Calculated properties

DFT-LDA run on Cu (I4/mmm) finished: average volume per atom = 11.0 Å³ per atom; vs experimental value: Cu (Fm-3m): volume = 11.79 Å³/atom (293 K, diffraction)
GGA-PBEsol run on Ni₆GeSi₅ (Pmm2) finished: length of lattice vector a = 3.022 Å, unit-cell parameter b = 3.265 Å, c = 14.08 Å, calculated density = 6.753 g/cm3, mean nearest-neighbour distance = 2.323 Å